Calculated properties

Q: What does HSE06@PBE give for SnZnO2 [P4mm]?
A: The calculated band gap is 2.19 eV.

Task: estimate the PBEsol result for ordered NiGe0.5Si0.5 [Pmm2] (biaxially strained by +1% in the (001) plane) (remark: doubtful).
Answer: energy relative to the unstrained cell 2.223 meV/atom

Task: estimate the HSEsol result for V2MnCoAs2 [R3m].
Answer: calculated band gap 1.12 eV

Q: What does PBE give for Al3As2Sb [I-4m2] (biaxially strained by -1% in the (001) plane)?
A: The volume is 25.3 Å³/atom.

Q: What does vdW-DF2 give for 2H-copper indium oxide [P6_3/mmc]?
A: The bulk modulus is 100 GPa.

Task: estimate the r²SCAN result for LuNi2Ge2 [I4/mmm].
Answer: volume 15.4 Å³/atom

Task: estimate the PBEsol result for Pb2Si6CGe7 [P3m1] (at a pressure of 0.5 GPa).
Answer: lattice constant a 3.895 Å, lattice constant c 26.42 Å, density 5.278 g/cm³, mean distance to the nearest neighbour 2.347 Å, shortest distance from C to its first shell of neighbours 1.899 Å and longest distance from C to its first shell of neighbours 1.899 Å

Q: What does PBEsol give for wurtzite GaN [P63mc] (-0.5% uniaxial strain along [0001]) (remark: without LO-TO splitting)?
A: The top optical phonon is 685 cm-1.
In experiments on unstrained GaN (P63mc), the highest zone-centre phonon is 692 cm⁻¹ (300 K, inelastic x-ray scattering).

Q: What does r²SCAN give for PtCoNi2Ge2Si2 [Pm] (biaxially strained by -1% in the (010) plane)?
A: The density of states within about 0.2 eV of the Fermi level is 0.278 states/eV per atom.

Task: estimate the PET-OMat-S+D3(BJ) (machine-learned potential) result for SnPtS4 [P3m1].
Answer: bulk modulus 46 GPa

Q: What does r²SCAN give for HfSiO4 (hafnium(IV) silicate) [Ima2] (remark: doubtful: it includes the strain energy of another functional's geometry)?
A: The energy of formation is -3.24 eV/atom.
In experiments on HfSiO4 (I41/amd), the formation enthalpy is -2050 kJ/mol (powder, 298 K, drop solution calorimetry).

Task: estimate the PBE result for ordered Sc0.75In0.25N [C2/m] (biaxially strained by +0.75% in the (001) plane).
Answer: static permittivity 53.1

Q: What does PBEsol give for Sr3Mn2O8 [R-3m]?
A: The hole mass (harmonic mean over directions) is 2.069 m_e and the largest spin moment on one atom is 1.580 μB.

Q: What does PBE+D3(BJ) give for AlB3N3P [Pmm2]?
A: The energy of formation is -0.55 eV/atom.

Q: What does PBE give for CuHgSBr [Pmma] (+3% (100) biaxial strain, out-of-plane dimension fixed)?
A: The calculated band gap is 0.39 eV.

Q: What does PBEsol give for SbO2F [P4/mmm]?
A: The volume is 14.8 Å³/atom.

Task: estimate the MACE-MPA-0 (machine-learned potential) result for LiCuSn [P6_3/mmc].
Answer: energy of formation -0.22 eV/atom

Q: What does HSE06 give for MgBi2SnO6 [Cm]?
A: The calculated band gap is 4.11 eV.

Task: estimate the RPBE result for Sn2ZrS6 [P-3m1] (remark: doubtful).
Answer: hole mass (harmonic mean over directions) 0.818 m_e

Task: estimate the PBE+D3(BJ) result for ordered AlSeCl0.5Br0.5 [Pmm2] (biaxially strained by -1.2% in the (001) plane).
Answer: lattice constant a 3.487 Å, lattice constant b 5.110 Å, lattice constant c 7.478 Å, density 4.078 g/cm³, mean distance to the nearest neighbour 2.456 Å and shortest distance from Al to its first shell of neighbours 2.373 Å

Task: estimate the HSE06@PBE result for rutile MgF2 [P42/mnm] (+0.8% biaxial strain in the (001) plane).
Answer: calculated band gap 9.05 eV
Measurements on unstrained MgF2 (P42/mnm) find an optical gap of 11.8 eV (single crystal, approximate one-photon absorption edge).

Q: What does PET-OMAD-S (machine-learned potential) give for Mg3SnSi2N6 [P31m] (biaxially strained by +1% in the (11-20) plane)?
A: The energy relative to the unstrained cell is 1.939 meV/atom and the mean in-plane stress, positive in tension is 2.633 GPa.

Q: What does PBE give for ordered MnSb0.75As0.25 [P-6m2]?
A: The net moment is 1.56 μB/atom.

Q: What does PBEsol give for ordered PbHf0.5Ti0.5O3 [R3m] (biaxially strained by +1.5% in the (11-20) plane)?
A: The mean electron mass is 1.04 m_e.

Task: estimate the HSE06@PBE result for Ba2Ta2O7 [Fd-3m] (in the unit cell of Sr2Ta2O7).
Answer: calculated smallest direct gap 2.636 eV

Task: estimate the r²SCAN result for B6P5N [Cm] (shear strain of +3% between the [100] and [010] directions).
Answer: mean electron mass 0.37 m_e

Task: estimate the BLYP result for HfZrN2 [C2/m] (+1.5% uniaxial strain along [001]).
Answer: density of states within about 0.2 eV of the Fermi level 0.259 states/eV per atom

Task: estimate the MACE-MPA-0 (machine-learned potential) result for CSi5 [P3m1].
Answer: energy of formation 0.25 eV/atom

Q: What does PBEsol give for Ba2ZrTiO6 [Fm-3m] (+1.5% uniaxial strain along [110])?
A: The density is 6.225 g/cm³, the mean distance to the nearest neighbour is 2.168 Å, the shortest distance from Ti to its first shell of neighbours is 1.968 Å, the longest distance from Ti to its first shell of neighbours is 1.989 Å and the mean transverse strain is -0.362 %.

Q: What does r²SCAN give for Zr3CN2 [C2/m] (C2/m chemical order, 44% hetero-pairs) (remark: doubtful: it includes the strain energy of another functional's geometry)?
A: The energy of formation is -1.73 eV/atom.

Q: What does LDA+SOC give for ZrTe2 (zirconium(IV) telluride) [P-3m1] (biaxially strained by +2% in the (0001) plane)?
A: The density of states within about 0.2 eV of the Fermi level is 0.334 states/eV per atom and the mean Fermi velocity is 4.710 10⁵ m/s.

Task: estimate the PBE result for Sc3Mn3B [Fd-3m].
Answer: lattice constant a 12.27 Å